Computed values

Q: What does vdW-DF-C09 give for Ge2LaNbO6 [R3] (remark: doubtful)?
A: The conduction-band effective mass is 2.92 m0.

Task: estimate the HSE06 result for Na1 O3 Ru1 [R3̄c, #167].
Answer: largest atomic spin magnetic moment 1.645 Bohr magnetons

Task: estimate the optB88-vdW result for orthorhombic molybdenum monoboride.
Answer: lowest Γ-point phonon frequency excluding acoustic modes (imaginary reported as negative) 186.0 cm-1

Q: What does PBEsol give for Hf1 O6 Pb2 Sn1 [Imm2, #44]?
A: The conduction-band effective mass is 0.38 m0.

Q: What does PBEsol give for Cu2ZnIn2Se5 [Cm]?
A: The atomic volume is 23.7 Å3/atom.

Q: What does DSH give for Ni1 O3 Zr1 [R3̄, #148]?
A: The largest atomic spin magnetic moment is 1.850 Bohr magnetons.

Task: estimate the LDA result for Al1 P1 S2 Se2 [C2, #5].
Answer: conduction-band effective mass 0.56 m0

Task: estimate the GFN1-xTB (tight binding) result for 1T-tungsten disulfide [P3̄m1, #164].
Answer: atomic volume 16.2 Å3/atom
Measurements on WS2 (R3m) find a volume of 17.74 Å³/atom (diffraction).

Task: estimate the RPA@r2SCAN result for Ge2 Ni1 Pt1 Si2 [R3̄m, #166].
Answer: formation energy from the elements -0.17 eV per atom

Q: What does PBEsol give for chalcopyrite ZnSiSb₂ (+1% biaxial strain in the (100) plane) (remark: without LO-TO splitting)?
A: The maximum zone-center phonon frequency (no LO-TO splitting) is 333 cm-1.

Task: estimate the PET-MAD-S 1.6 (machine-learned potential) result for Ge3 S2 Sn2 Te3 [Cm, #8].
Answer: formation energy from the elements -0.17 eV per atom

Q: What does DD-PBE0 give for Ag2 Ga1 In1 Se2 Te2 [C2, #5] (+2% biaxial strain in the (001) plane)?
A: The theoretical E_g (direct) is 0.783 eV.

Q: What does PBEsol give for SrCdSbH [P3m1]?
A: The elastic Debye temperature θ_D is 240.4 K.

Q: What does PBEsol give for Au2 Ga1 Sb1 [R3̄m, #166]?
A: The orientation-averaged ρλ product is 7.714 10⁻¹⁶ Ω m², the ρ_0λ within the basal plane is 8.723 10⁻¹⁶ Ω m², the ρ_0 × λ (∥ c) is 6.264 10⁻¹⁶ Ω m², the Poisson's ratio (Hill) is 0.413, the polycrystalline longitudinal elastic wave velocity v_l is 3.198 km s⁻¹ and the speed of sound (shear waves, polycrystal) is 1.232 km s⁻¹.

Q: What does PBEsol give for iridium (+0.8% biaxial strain in the (111) plane)?
A: The ρ_ab (phonon-limited, 300 K) is 4.561 μΩ-cm, the ρ_c (phonon-limited, 300 K) is 4.601 μΩ-cm, the EPC constant λ is 0.410 and the electronic MFP λ_e (T = 300 K) is 8.700 nm.
As measured, unstrained Ir (Fm-3m) has an electron–phonon coupling constant of 0.34 (by McMillan's formula). As measured, unstrained Ir (fcc, Fm-3m) has a resistivity of 4.7 μΩ cm (298 K) and a resistivity of 4.9 μΩ cm (298 K).

Q: What does GFN1-xTB (tight binding) give for As1 B3 N2 [I4̄m2, #119] (+2.25% uniaxial strain along [110])?
A: The atomic volume is 8.3 Å3/atom.